Simulation summary

* Bh CoPt (P6̄m2, #187), pressurized to 4 GPa: DFT (LDA) DOS near E_F (about ±0.2 eV) 1.003 states/eV per atom, average electron speed at the Fermi level 3.628 10⁵ m/s, spin polarisation near the Fermi level -62.48 %, largest single-site spin moment (m_max) 1.845 μ_B; vs measured: CoPt (P4/mmm): ordered moment = 1.7 μB (for Co, on a powder)
* CrFeB4 (P-6m2), -2% uniaxial strain along [1-100]: DFT-PBEsol DOS near E_F (about ±0.2 eV) 0.466 states/eV per atom, total energy per atom referenced to zero strain 3.167 meV per atom, longitudinal stress in uniaxial tension (+) or compression (−) -6.435 GPa
* tetragonal Ge₂PdSrZn (I4̄m2, #119), +3% uniaxial strain parallel to [100]: DFT-PBE (remark: doubtful) DOS near E_F (about ±0.2 eV) 0.348 states/eV per atom, total energy per atom referenced to zero strain 5.238 meV per atom
* hexagonal CrNZr₂ (P6₃/mmc, #194): DFT (r2SCAN) DOS near E_F (about ±0.2 eV) 0.494 states/eV per atom, spin polarisation near the Fermi level 8.06 %, largest single-site spin moment (m_max) 2.949 μ_B
* hexagonal AsFe₆Ga (P6̄m2, #187), ferromagnetic: DFT-PBEsol DOS near E_F (about ±0.2 eV) 0.729 states/eV per atom, spin polarisation near the Fermi level -14.19 %, largest single-site spin moment (m_max) 2.242 μ_B
* Ti3Ni3Al2 (Pm), +1% uniaxial strain along [001]: DFT (r2SCAN) DOS near E_F (about ±0.2 eV) 0.819 states/eV per atom
* trigonal AsCdClSi (P3m1, #156): rev-vdW-DF2 (remark: doubtful) DOS near E_F (about ±0.2 eV) 0.240 states/eV per atom
* monoclinic NiPdRu₂Si₄ (Pm, #6): DFT-PBE DOS near E_F (about ±0.2 eV) 0.326 states/eV per atom
* tetragonal CGe₃ (P4̄m2, #115): LDA+SOC (remark: doubtful) DOS near E_F (about ±0.2 eV) 0.073 states/eV per atom
* TiPt2Se6 (P-3m1): revTPSS DOS near E_F (about ±0.2 eV) 0.266 states/eV per atom
* tetragonal HfNbO₆Pb₂ (P4/mmm, #123), +1.5% (001) biaxial strain, out-of-plane dimension fixed: optB88-vdW DOS near E_F (about ±0.2 eV) 0.404 states/eV per atom, ⟨σ_∥⟩ (tension positive) 5.705 GPa
* trigonal InNiSbZn (P3m1, #156), under biaxial strain of +0.5% in the (0001) plane: DFT-PBE DOS near E_F (about ±0.2 eV) 0.396 states/eV per atom, average electron speed at the Fermi level 7.670 10⁵ m/s, total energy per atom referenced to zero strain 0.444 meV per atom, ⟨σ_∥⟩ (tension positive) 0.734 GPa